First-principles data

## Cr2Tl intermetallic (space group I4/mmm)
SevenNet-0 (machine-learned potential) results
C44: 30.31 GPa
ν (Hill average): 0.406
longitudinal wave speed cL in a polycrystal: 3.680 km/s
vt (polycrystal): 1.466 km/s
Debye temperature from elastic constants: 195.4 K

## Hf2O5Sr2Te (space group I422), pressurized to 6 GPa
DFT (PBEsol) results
volume per atom: 16 Å³ per atom

## AlH3 (space group R-3c), +1% uniaxial strain along [0001]
HSE06@PBE results
computed band gap: 3.2 eV
experiment: unstrained AlH3 (R-3c): optical gap 3.72 eV (powder, UV-vis diffuse reflectance absorption edge)

## ZrPN3 (space group Amm2)
DFT (PBEsol) results
remark: doubtful
mean electronic dielectric constant ε∞: 6.131
directionally averaged long-wavelength refractive index: 2.476

## NbW3Si8 (niobium tungsten silicide) (space group Immm)
r2SCAN meta-GGA results
computed band gap: 0.0 eV

## ordered HgS0.5Se0.5 (space group R-3m)
PET-OMat-S (machine-learned potential) results
shear modulus (VRH average): 20.72 GPa
E_Hill: 55.68 GPa
C11: 86.29 GPa
C12: 46.80 GPa
C13: 45.11 GPa
C33: 86.93 GPa

## MgCdZn2S4 (magnesium cadmium zinc sulfide) (space group P3m1), uniaxial strain ε = +0.75% along [11-20]
PBE0@PBE results
computed band gap: 3.3 eV

## ZrPtS4 (zirconium platinum sulfide) (space group P2/m), ε_biax = +0.8% in the (100) plane
PBE+D3(BJ)-ATM results
volume per atom: 20 Å³ per atom

## Ba2Zr2Ge3O12 (space group R-3)
rigid-ion Morse (force field) results
lowest optical phonon frequency at Γ (imaginary shown as negative): 94.54 cm-1

## RhIr3O8 (rhodium iridium oxide) (space group Cmmm), ε_biax = +1% in the (001) plane
DFT-LDA results
lattice parameter a: 6.346 Å
b-axis lattice constant: 6.363 Å
unit-cell parameter c: 6.218 Å
mass density: 10.68 g/cc
mean nearest-neighbor separation: 1.953 Å
minimum distance from O to its nearest neighbors: 1.948 Å

## TiW2NbO8 (space group Pmmm)
r2SCAN meta-GGA results
computed band gap: 0.0 eV

## wurtzite AlN, uniaxial strain ε = +3.6% along [11-20]
DFT (PBE) results
volume per atom: 11 Å³ per atom
experiment: unstrained AlN (P63mc): volume 10.43 Å³/atom (diffraction)

## YNi2Al3 intermetallic (space group P6/mmm)
r2SCAN meta-GGA results
computed band gap: 0.0 eV

## Al2AsGaSb2 (space group P3m1), ε_biax = -1.5% in the (0001) plane
B3PW91 results
computed band gap: 1.1 eV

## Mo2S7SeW2 (space group Cm), ε_biax = +3% in the (100) plane
HSEsol results
computed band gap: 0.7 eV

## B2NP (space group R3m), ε_biax = -0.8% in the (11-20) plane
DFT-LDA results
lowest optical phonon frequency at Γ (imaginary shown as negative): 297.1 cm-1

## alpha-AlO4P, uniaxial strain ε = -4.5% along [11-20]
DFT (PBEsol) results
volume per atom: 13 Å³ per atom
experiment: unstrained AlO4P (P3121): volume 12.86 Å³/atom (diffraction)

## BaSrMn2O6 (space group P4/mmm), on the lattice of BaSrTa2O6
DFT (PBEsol) results
DOS at the Fermi level: 0.720 states/eV per atom
highest spin magnetic moment among all atomic sites: 2.928 μB

## NiAgAl2 intermetallic (space group R-3m)
revTPSS results
remark: doubtful: it includes the strain energy of another functional's geometry
E_f: -0.2 eV/atom

## Sr4HfMn3O12 (space group Cmmm)
r2SCAN meta-GGA results
highest spin magnetic moment among all atomic sites: 2.860 μB

## AuAg2Sb3 (gold silver antimonide) (space group Fmm2), at the lattice parameters of AuAg2In3
LAK results
remark: doubtful
electronic density of states near the Fermi level (within about 0.2 eV): 0.396 states/eV per atom

## CoAg2Al intermetallic (space group P3m1)
EAM (force field) results
volume per atom: 16 Å³ per atom

## C3Ge4Pb (space group P3m1)
PET-OMAD-S (machine-learned potential) results
shear modulus (VRH average): 56.57 GPa
E_Hill: 141.9 GPa
C11: 162.4 GPa
C12: 59.94 GPa
C13: 46.43 GPa
C33: 244.6 GPa

## Zn3GeO4 (space group R3m), +1.5% biaxial strain in the (0001) plane
rev-vdW-DF2 results
remark: doubtful: the gap is so narrow that the bands may be crossed or inverted
computed lowest direct bandgap: 0.680 eV

## zinc-blende CuCl (space group F-43m)
DFT-LDA results
ν (Hill average): 0.427
longitudinal wave speed cL in a polycrystal: 4.425 km/s
vt (polycrystal): 1.581 km/s
Debye temperature from elastic constants: 205.1 K
experiment: Poisson's ratio 0.396 (zincblende, Hill average from single-crystal stiffnesses, ultrasonic pulse), longitudinal speed of sound 3.512 km/s (zincblende, Hill average from single-crystal stiffnesses, ultrasonic pulse), transverse speed of sound 1.456 km/s (zincblende, Hill average from single-crystal stiffnesses, ultrasonic pulse), Debye temperature 179.3 K (calorimetric, heat capacity at 2-16 K extrapolated to 0 K)

## FePt2Ni intermetallic (space group P4/mmm)
WC results
E_f: -0.1 eV/atom

## cubic CaHfO3
DFT (PBE) results
volume per atom: 14 Å³ per atom

## Ta3V8W intermetallic (space group R3m), ε_biax = -1.2% in the (0001) plane
DFT (PBE) results
lattice parameter a: 4.957 Å
unit-cell parameter c: 24.95 Å
mass density: 10.64 g/cc
mean nearest-neighbor separation: 2.627 Å
minimum distance from V to its nearest neighbors: 2.475 Å
largest V–ligand distance in the first coordination shell: 2.545 Å

## fcc Ca
r²SCAN+D3(BJ) results
volume per atom: 43 Å³ per atom
experiment: volume 43.93 Å³/atom (298 K, diffraction)

## ordered Sn0.25Si0.75C (space group P3m1), ε_biax = +2.25% in the (0001) plane
DFT (PBE) results
remark: without LO-TO splitting
highest phonon wavenumber at q = 0 (without LO–TO splitting): 856 cm-1

## Ge3S2Se (space group Immm)
DFT (PBEsol) results
E_f: -0.3 eV/atom

## Bi2O2S (space group I4/mmm)
PBE0@PBE results
computed band gap: 2.1 eV